PBEsol predicts that NbIr in P4/mmm (remark: without LO-TO splitting) has a highest zone-center phonon frequency of 210 cm⁻¹. WC predicts that NiAgP in F-43m (remark: without LO-TO splitting) has a highest zone-center phonon frequency of 296 cm⁻¹. PET-OMAD-S (machine-learned potential) gives WSi in P4/nmm (+2% uniaxial strain along [100]) (remark: without LO-TO splitting) a highest zone-center phonon frequency of 371 cm⁻¹. PET-OMat-S+D3(BJ) (machine-learned potential) gives ZnSiN2 in R-3m (remark: without LO-TO splitting) a highest zone-center phonon frequency of 734 cm⁻¹. PBEsol predicts that B2NP in P-4m2 (at 4 GPa) (remark: without LO-TO splitting) has a highest zone-center phonon frequency of 989 cm⁻¹. PET-OMAD-S (machine-learned potential) predicts that tetragonal zircon BiVO4 in I41/amd (remark: without LO-TO splitting) has a highest zone-center phonon frequency of 850 cm⁻¹. Measurements on BiVO4 (I41/amd) find a highest zone-centre phonon of 858 cm⁻¹ (Raman). PBEsol gives CoZr5 in P4/mmm (+1.5% shear strain between [100] and [001]) (remark: without LO-TO splitting) a highest zone-center phonon frequency of 208 cm⁻¹. MACE-MPA-0 (machine-learned potential) predicts that Zn2Al4Ca3 in P-62m (remark: without LO-TO splitting) has a highest zone-center phonon frequency of 242 cm⁻¹.